Computed values

Stillinger-Weber (force field) run on trigonal Zn5HgS6 (P3m1) (remark: without LO-TO splitting) finished: highest-frequency Γ mode without LO–TO splitting = 465 1/cm
MACE-MPA-0+D3(BJ) (machine-learned potential) run on inverse perovskite Ti3AlN, uniaxially strained by +3% along [110] (remark: without LO-TO splitting) finished: highest-frequency Γ mode without LO–TO splitting = 538 1/cm
PET-OMat-S+D3(BJ) (machine-learned potential) run on cubic Sr2GaVO6 (Fm-3m) (remark: without LO-TO splitting) finished: highest-frequency Γ mode without LO–TO splitting = 805 1/cm
SevenNet-0 (machine-learned potential) run on rhombohedral RbLuSe2 (R-3m), [11-20]–[1-100] shear strain: +2.25% (remark: without LO-TO splitting) finished: highest-frequency Γ mode without LO–TO splitting = 159 1/cm
LDA run on h-MgO (P63/mmc), at 4 GPa (remark: without LO-TO splitting) finished: highest-frequency Γ mode without LO–TO splitting = 573 1/cm [observed: MgO (rocksalt, Fm-3m) at ambient pressure: highest zone-centre phonon = 396 cm⁻¹ (single crystal, 300 K, infrared spectroscopic ellipsometry)]
MACE-MPA-0 (machine-learned potential) run on tetragonal AgAuPb4 (I422) (remark: without LO-TO splitting) finished: highest-frequency Γ mode without LO–TO splitting = 116 1/cm
MEAM (force field) run on tetragonal MnFeNi6 (P4/mmm) (remark: without LO-TO splitting) finished: highest-frequency Γ mode without LO–TO splitting = 309 1/cm
PBEsol run on alpha-quartz SiO2 (P3221), uniaxially strained by +0.75% along [0001] (remark: without LO-TO splitting) finished: highest-frequency Γ mode without LO–TO splitting = 1142 1/cm [observed: unstrained SiO2 (P3221): highest zone-centre phonon = 1157 cm⁻¹ (1.5 K, infrared reflectivity fit)]